DFT results

- Ba2SrFe3O9 (P-3m1): PBEsol+DMFT computed energy gap 0.00 eV
- Al₂CaO₆Si (Cc, No. 9), Ge dopant on a Si site, 1-in-4 replacement: HSE06 (remark: doubtful: the cell isn't fully relaxed) computed max. energy gap near E_F 6.203 eV, computed highest occupied to lowest unoccupied eigenvalue gap 6.203 eV
- kesterite Cu₂GeTe₄Zn, Cr dopant on a Cu site (site 2 of 2), 1-in-8 replacement: r2SCAN (remark: doubtful: the moment doesn't fit the electron count, so bands are partly filled on this k-mesh) total spin magnetic moment of the cell 4.749 μ_B, maximum spin magnetic moment on a single atom 4.004 μ_B
- MgGaAlO4 (Cm), Zn substituting for Al (6-fold site), 1 in 8: HSE06 a-axis length 10.07 Å, b 5.806 Å, unit-cell edge length c 5.797 Å, average nearest-neighbor distance at the 6-coordinate dopant site 2.057 Å, relative change in mean atomic volume 0.873 %
- BaCa₃O₁₂Ru₄ (Pm, No. 6): r2SCAN near-Fermi-level density of states (DOS, window half-width ≈ 0.4 eV) 0.301 states/eV per atom, spin polarization near the Fermi level -88.61 %, maximum spin magnetic moment on a single atom 1.433 μ_B
- HfPd₂Si₂ (I4/mmm, No. 139), neutral Si antisite on the Pd site, supercell size: 25 atoms, reference: pure elements: PET-OMAD-S (machine-learned potential) defect formation energy 1.65 eV
- Cd8SSeTe6 (Cm), neutral Cd-on-Te antisite (site 6 of 6), 32-atom cell, from the pure elements: PBEsol defect formation energy 2.67 eV
- Ru₂Si₂Yb, (100) surface slab, ~8 Å thick: r2SCAN work function 4.35 eV
- Al₈GaInN₄P₆ (Cm, No. 8): PBEsol volumetric mass density 3.194 g/cm3, average nearest-neighbor distance 2.095 Å, a-axis length 29.81 Å, b 3.599 Å, unit-cell edge length c 6.239 Å, lattice parameter β (conventional cell) 93.98 degrees
- NbSiTi (Ima2, No. 46): mBEEF ΔE_f -0.63 eV atom⁻¹
- LiSbS (P21/m), (010) surface, 19.6 Å film: HISS+SOC (remark: doubtful: it includes the strain energy of another functional's geometry) surface energy σ 0.48 J m-2
- Cu₄In₂ScTi (P4/mmm, No. 123): MS-B86bl near-Fermi-level density of states (DOS, window half-width ≈ 0.4 eV) 0.335 states/eV per atom
- KNbO3 (Amm2), Ge substituting for Nb, 1 in 8: r2SCAN a-axis length 3.959 Å, b 5.650 Å, unit-cell edge length c 5.658 Å, average nearest-neighbor distance at the 6-coordinate dopant site 1.957 Å, relative change in mean atomic volume -2.750 %
- AgPt₄ (R3̄m, No. 166): r2SCAN+SOC near-Fermi-level density of states (DOS, window half-width ≈ 0.4 eV) 1.068 states/eV per atom
- GeNb₂O₆ (Cc, No. 9), Bi dopant on a Nb site (site 1 of 2), doped with 12.5% bismuth: HSEsol computed max. energy gap near E_F 1.556 eV, computed highest occupied to lowest unoccupied eigenvalue gap 1.556 eV
- Ag₃K₃Sb₂ (R3̄m, No. 166), Bi dopant on a Sb site, 1-in-8 replacement: HSE06 a-axis length 6.245 Å, unit-cell edge length c 22.90 Å, average nearest-neighbor distance at the 3-coordinate dopant site 2.799 Å, relative change in mean atomic volume 0.453 %
- CsYMnBr6 (P312), (11-20) surface, 10.5 Å film: r2SCAN total magnetic moment per atom 0.56 μ_B/atom
- C₃NbTi₂ (P3̄m1, No. 164): r2SCAN+SOC cell volume per atom 10.5 A^3/atom
- Rb2TeCl6 (I4/m): r2SCAN cell volume per atom 30.3 A^3/atom [experimental value: Rb2TeCl6 (Fm-3m): volume = 29.77 Å³/atom (diffraction)]
- AgPd₆Sb (P4/mmm, No. 123), neutral interstitial O atom, supercell size: 32 atoms: BEEF-vdW near-Fermi-level density of states (DOS, window half-width ≈ 0.4 eV) 0.713 states/eV per atom
- CoSi₄ (P3₁21, No. 152), Ir dopant on a Co site, 1-in-6 replacement: r2SCAN a-axis length 5.769 Å, unit-cell edge length c 7.284 Å, average nearest-neighbor distance at the 8-coordinate dopant site 2.437 Å, relative change in mean atomic volume 2.252 %
- (110)-oriented AlRh₄ surface (I4/m, No. 87), 16.9 Å thick: HSE06 work function 4.64 eV
- Cu2CdSnTe4 (I-42m), Zn substituting for Cd, 1 in 4: HSE06 (remark: doubtful: it includes the strain energy of another functional's geometry) substitution energy 0.02 eV
- Ag₂Au₉Sr₃ (C2/m, No. 12): r2SCAN+rVV10 near-Fermi-level density of states (DOS, window half-width ≈ 0.4 eV) 0.264 states/eV per atom